{"compound": "NiNb4S8", "space_group": "P63/mmc", "method": "PBEsol+DMFT at 600 K with a fixed double counting, paramagnetic", "paramagnet's gap by DMFT [eV]": 0.0, "mass enhancement by DMFT": 1.5, "electronic heat capacity coefficient γ by DMFT, per formula unit [mJ/(mol K²)]": 34.1, "largest instantaneous local moment along one axis by DMFT [μB]": 1.68, "paramagnet's largest lasting local moment along one axis by DMFT [μB]": 0.5}
{"compound": "Li2Sr4Mg6N7", "space_group": "P3m1", "method": "r2SCAN", "volume [Å³/atom]": 15.2}
{"compound": "europium(II) sulfate (EuSO₄)", "space_group": "I4₁/a, #88", "system": "gap: HSE06, wavelength: 589, thickness: 500", "method": "r2SCAN+rVV10 with independent particles and HSE06's gap, at 589 nm", "refractive index at 589 nm, if that lies below the direct gap": 1.77, "birefringence at 589 nm, if that lies below the direct gap": 0.013}
{"compound": "Fe₂CoRh", "space_group": "Fm3̄m, #225", "method": "PBE", "formation energy [eV/atom]": -0.02}
{"compound": "BaC₆", "space_group": "R3̄m, #166", "method": "r2SCAN", "shear modulus [GPa]": 94, "Young's modulus [GPa]": 233}
{"compound": "SrBiMn₂O₆", "space_group": "P2₁/m, #11", "method": "r2SCAN+U", "density [g/cm³]": 7.24, "energy above competing phases [meV/atom]": 14, "states at Fermi level [per eV per atom]": 0.13}
{"compound": "Cr₂TiO₆", "space_group": "P4₂/mnm, #136", "method": "PBE", "density [g/cm³]": 4.59, "energy above competing phases [meV/atom]": 52, "cohesive energy [eV/atom]": 5.82, "states at Fermi level [per eV per atom]": 0.37}
{"compound": "LiAlSi₂O₆", "space_group": "C222, #21", "method": "r2SCAN", "volume [Å³/atom]": 13.0, "experiment": "LiAlSi2O6 (C2/c): volume 9.72 Å³/atom (diffraction)"}
{"compound": "MgZn₂BeTe₄", "space_group": "Pm, #6", "method": "HSEsol", "volume [Å³/atom]": 27.6}
{"compound": "Mn3FeH", "space_group": "P4/mmm", "method": "r2SCAN", "calculated band gap [eV]": 0.00}
{"compound": "Na₂CdPb", "space_group": "P6₃/mmc, #194", "method": "r2SCAN", "volume [Å³/atom]": 28.6, "experiment": "Na2CdPb (F-43m): volume 25.22 Å³/atom (diffraction)"}
{"compound": "PbCl2-type strontium fluoride", "method": "an estimate of Ce³⁺'s light (PBEsol ΔSCF and a learned potential's force constants, scaled to measurement)", "estimated energy of Ce³⁺'s 5d-4f emission [eV]": 4.40}